Computed values

Formula  Space group  Case  Functional  Remark  Result  measured
GeSe2  No. 88  -  r²SCAN+rVV10  -  volume 28.8 A^3/atom  -
copper vanadium oxide Cu3VO4  No. 121  -  r²SCAN+U  -  magnetic moment per atom 0.00 μB per atom  -
Bi6SnPbLiNa  No. 160  -  r²SCAN+rVV10  -  energy relative to competing phases 39 meV per atom; electronic density of states at the Fermi level N(EF) 0.075 per eV per atom  -
CdPo  F-43m  -  r²SCAN+rVV10  -  ρ_calc 7.08 g/cm^3; energy relative to competing phases -185 meV per atom; atomization energy per atom 2.19 eV atom⁻¹  density = 7.2 g/cm³ (sphalerite)
ZnNiO2  P4/mmm  temperature: 300  r²SCAN+U  without scattering by spins  lattice thermal conductivity along the most conductive direction at 300 K (BTE, r2SCAN+U) 20.43 W m⁻¹ K⁻¹; average lattice thermal conductivity of the isotopically pure crystal at 300 K (BTE, r2SCAN+U) 20.19 W m⁻¹ K⁻¹; BTE-calculated LTC along the a axis at 300 K using r2SCAN+U 20.43 W m⁻¹ K⁻¹; lattice contribution to the thermal conductivity along b at 300 K (Peierls–Boltzmann equation, r2SCAN with a Hubbard U correction) 20.43 W m⁻¹ K⁻¹; κL along c at 300 K (r2SCAN+U, phonon BTE) 18.59 W m⁻¹ K⁻¹  -
rhodium molybdenum oxide Rh2MoO6  No. 136  -  r²SCAN+U  -  largest local moment 0.68 μB; net magnetization 0.00 T; magnitude of the spin polarisation P at the Fermi energy 67 %  -
BSO4F  No. 143  -  r2SCAN meta-GGA  -  elastic shear modulus 20 GPa; tensile modulus 48 GPa  -
ZnGa2GeN4  Pmn21  -  G0W0 with spin-orbit coupling  -  calculated band-gap energy 3.45 eV  ZnGa2GeN4 (alloy, P63mc): band gap = 3.02 eV
SnSb2F12  Pa-3  -  HSE06+D3  -  formation energy -2.34 eV atom⁻¹  -
indium hafnium sulfide InHf4S7  No. 166  -  r2SCAN meta-GGA  -  formation energy -1.56 eV atom⁻¹  -
SrO2  C2/c  gap: G0W0  the Bethe-Salpeter equation (on r²SCAN's bands)  -  S1 exciton binding energy (BSE) 2.299 eV; splitting between the lowest singlet and the lowest bright exciton 1509 meV; energy of the first non-dark singlet exciton relative to the lowest singlet 0.000 meV; total oscillator strength of the first bright excitonic transition 0.33 per nm³; lowest bright exciton oscillator strength for optimally polarised light 1.0 per nm³; singlet–triplet exchange splitting of the lowest exciton 1138.0 meV  -
intermetallic LaW2Al4  No. 139  -  r2SCAN meta-GGA  -  ρ_calc 8.12 g/cm^3; energy relative to competing phases 89 meV per atom; atomization energy per atom 5.13 eV atom⁻¹; electronic density of states at the Fermi level N(EF) 0.50 per eV per atom  -
intermetallic CaYIr3Pt  No. 160  -  r2SCAN meta-GGA  -  ρ_calc 13.88 g/cm^3; energy relative to competing phases 25 meV per atom; atomization energy per atom 6.34 eV atom⁻¹; electronic density of states at the Fermi level N(EF) 0.62 per eV per atom  -
titanium vanadium oxide TiVO3  No. 161  (0001)-oriented surface  r²SCAN+U  may be polar  specific surface energy 1.55 J/m2  -
Mg2Si2As3P  No. 5  -  DD-r²SCANH with spin-orbit coupling  -  calculated band-gap energy 2.02 eV  -
FeCoNi2  P4/mmm  (111) surface  r2SCAN meta-GGA  -  work function φ 4.92 eV  -